Hf6C5As2 (space group P-3m1, trigonal) by r2SCAN+rVV10 → G 136 GPa, Young's modulus 333 GPa
Li8OS3 (space group I4/mmm, tetragonal) by hybrid DFT (HSE06) → computed electronic band gap 4.25 eV
NaBa4Lu3H6O6 (space group P21/c, monoclinic) by DFT (r2SCAN) → clamped-ion permittivity ε_∞ computed with the r2SCAN functional 3.93
Mo6CdB6 (space group I-4m2) by DFT (r2SCAN) → bulk modulus 221 GPa
Mg3IrO6 (space group R-3, rhombohedral) by DFT (r2SCAN) → magnetic moment per atom 0.00 μ_B/atom
KBaPtBi (space group Ama2) by r2SCAN+rVV10 → magnetic moment per atom 0.00 μ_B/atom
BaAl2O(BO3)2 (space group R32, rhombohedral) by hybrid DFT (HSE06) → computed electronic band gap 6.39 eV; vs experiment: optical gap = 6.19 eV
Li3NiFeSc3O8 (space group P2, monoclinic) by r2SCAN+U → theoretical density 4.20 g/cm³, energy above the lowest-energy combination of other phases 35 meV/atom
ordered IrAsTe0.375Se0.625(10-11) surface (space group R3, rhombohedral) by r2SCAN+rVV10 (remark: may be polar) → specific surface energy 1.81 J/m^2
Ba5Zn3O(001) surface (space group P4/nmm, tetragonal) by DFT (r2SCAN) (remark: on the BaO side of (001), with the saddle 0.33 eV below the gas) → E_a(NH3(g) dissociative adsorption, r2SCAN) 0.00 eV
Rb2SrV2O6 (space group I4/mmm) by DFT (r2SCAN) → highest magnetic moment on any atom 0.68 μB, magnetization 0.00 T, E(lowest non-FM order) − E(FM) -41 meV per magnetic atom
GaCrO3(100) surface (space group C2/c, monoclinic) by r2SCAN+U → specific surface energy 1.27 J/m^2
PrFeSi (space group P4/nmm, tetragonal) by DFT (r2SCAN) → theoretical density 6.20 g/cm³, energy above the lowest-energy combination of other phases 70 meV/atom, N(E_F) 0.68 per eV per atom
Ag3In4O8 (space group R-3m) by HSEsol → highest magnetic moment on any atom 0.17 μB, magnetization 0.05 T
Cu3VTe2S2 (space group Cmm2) by r2SCAN+rVV10 → magnetic moment per atom 0.00 μ_B/atom
Lu2MoO6 (space group P321) by r2SCAN+U → ΔE_f -3.10 eV/atom
Li3NdOSe2 (space group P4/nmm, tetragonal) by r2SCAN+rVV10 → theoretical density 4.55 g/cm³
ZnBeTe2 (space group Pmc21, orthorhombic) by DFT (r2SCAN) → magnetic moment per atom 0.00 μ_B/atom
LiCr4N5 (space group C2/m, monoclinic) by DFT (r2SCAN) → volume per atom 8.6 Å3/atom
Eu2HfN3 (space group P-3m1) by DFT (r2SCAN) → G 111 GPa, Young's modulus 269 GPa
Ir2SnSb(21-30) surface (space group P-6m2, hexagonal) by DFT (r2SCAN) → specific surface energy 1.42 J/m^2
CaLa2SnO6 (space group P21/c, monoclinic) by r2SCAN+rVV10 → theoretical density 6.23 g/cm³, energy above the lowest-energy combination of other phases -12 meV/atom, cohesive energy E_c 6.31 eV/atom
Mo4Be3B5(11-22) surface (space group P63/mmc, hexagonal) by DFT-LDA → specific surface energy 2.66 J/m^2
TlCoTe2 (space group P-3m1, trigonal) by r2SCAN+rVV10 → theoretical density 8.54 g/cm³, energy above the lowest-energy combination of other phases 62 meV/atom, cohesive energy E_c 3.23 eV/atom, N(E_F) 0.28 per eV per atom
Y3BiO3 (space group C2/m, monoclinic) by HSE06 with spin-orbit coupling → HSE06 direct–fundamental gap difference including SOC 0.46 eV, spin–orbit lowering of the HSE06 gap E_g 0.01 eV
ScAl7O12 (space group Pc) by DFT (r2SCAN) → theoretical density 3.99 g/cm³, energy above the lowest-energy combination of other phases 33 meV/atom, cohesive energy E_c 6.51 eV/atom
Li2BeO2 (space group Ibam) by hybrid DFT (HSE06) → computed electronic band gap 7.53 eV
AlB2-type MnB2 by r2SCAN+rVV10 → bulk modulus 201 GPa; vs experiment: bulk modulus = 169.9 GPa (powder, X-ray diffraction in a diamond anvil cell)
Rh3Nb4O14 (space group P42/mnm, tetragonal), neutral oxygen vacancy (V_O), O-rich by DFT (r2SCAN) → ΔE_f 3.61 eV
TlCo3S5 (space group P21/m, monoclinic) by hybrid DFT (HSE06) → computed electronic band gap 0.93 eV
Cu3WAsSe3 (space group R3m), elements: metals by DFT (r2SCAN) (remark: another defect is cheaper) → lowest antisite pair formation energy 2.87 eV
CsHf2Te3Se(0001) surface (space group R-3m, rhombohedral) by r2SCAN+rVV10 → specific surface energy 0.27 J/m^2